Simulation summary

[WC] Pt5Cu (space group #123): density of states within about 0.2 eV of the Fermi level = 1.507 states/eV per atom
[r2SCAN meta-GGA] Ta4Nb3 (space group R-3m): phonon-limited resistivity at 300 K = 19.7 μΩ cm
[DFT-LDA] MoPtAl2 (space group #123) (remark: doubtful: differences from other cells or methods may come from unequal k-meshes, smearings or other settings): elastic constant C44 = 118.0 GPa
[DFT (PBEsol)] CsCaScF6 (space group #174): formation energy = -3.58 eV per atom
[DFT (PBEsol)] LaMn2GeSi (space group #107): formation energy = -0.52 eV per atom
[r²SCANh] Cs2SiAsP (space group #46): calculated band gap = 2.03 eV
[HISS] hexagonal GeSb4Te7 (space group #164), [1-100] axis strained by +2.4%, remaining dimensions unchanged: calculated smallest direct gap = 0.582 eV
[r2SCAN meta-GGA] V2Pd5Pt (space group #139): density of states within about 0.4 eV of the Fermi level = 0.927 states/eV per atom, spin polarisation near the Fermi level = 56.38 %, highest zone-centre vibration of the computed cell = 246.3 cm⁻¹, largest spin moment on one atom = 1.728 μB, energy of mixing from VPt3 and VPd3 in the Pm-3m structure = -18.54 meV/atom
[r²SCAN+D3(BJ)-ATM] BaMg2AgGa (space group #107), lattice parameters set to BaMg2InGa values: density of states within about 0.2 eV of the Fermi level = 0.791 states/eV per atom
[HSE06 hybrid DFT] Cs2HfF6 (space group #225) (remark: doubtful: two programs disagree under PBEsol): mean distance from the F site to its first shell of neighbours = 1.990 Å
[PBEsol+D3] ZnO (space group #216), [001] axis strained by +4.5%, remaining dimensions unchanged: energy relative to the unstrained cell = 11.50 meV/atom, uniaxial stress, positive in tension = 7.186 GPa
[MACE-MPA-0+D3(BJ) (machine-learned potential)] Cd3In2GaP3Se3 (space group #8), under an applied pressure of 1 GPa: lowest optical phonon at the zone centre (negative if imaginary) = 41.53 cm⁻¹
[DFT (PBEsol)] NiPt2Au9 (space group #12), +3% isotropic strain within the (001) plane (remark: without LO-TO splitting): highest zone-center phonon = 195 cm⁻¹
[SOGGA11] Ag2ZnCd (space group #119): volume = 18.6 Å³ per atom
[HSE06 hybrid DFT] Sr2IrPtCN (space group #22): density of states within about 0.4 eV of the Fermi level = 0.232 states/eV per atom, highest zone-centre vibration of the computed cell = 970.5 cm⁻¹
[HISS] ZrSe2 (space group #11): calculated smallest direct gap = 2.015 eV; vs experiment: ZrSe2 (P-3m1): smallest direct gap 1.61 eV
[HSE06+D3(BJ)] As4S3 (space group #166), under an applied pressure of 1.5 GPa: calculated band gap = 0.00 eV
[HSE06 hybrid DFT] CsLiPdO2 (space group #12): volume = 18.5 Å³ per atom
[HSEsol] Ge5SSe3Te (space group R3m): electron effective mass = 0.31 electron masses
[r2SCAN meta-GGA] CaGeN (space group #129): volume = 15.9 Å³ per atom
[WC] VPt3 (space group #221), uniaxially strained by -1.5% along [001]: magnetic moment = 0.32 μB per atom; vs experiment: unstrained VPt3 (Pm-3m): saturation moment per atom 0.025 μB (4.2 K, high-field magnetization to 150 kOe)
[r²SCAN+D3(BJ)] chalcopyrite AgAlS2 (space group #122): volume = 20.9 Å³ per atom; vs experiment: volume 20.80 Å³/atom (diffraction)
[SOGGA11] NaNbSe3 (space group #148) (remark: without LO-TO splitting): highest zone-center phonon = 264 cm⁻¹
[r2SCAN meta-GGA] Ti3VRu4 (space group #229): volume = 14.2 Å³ per atom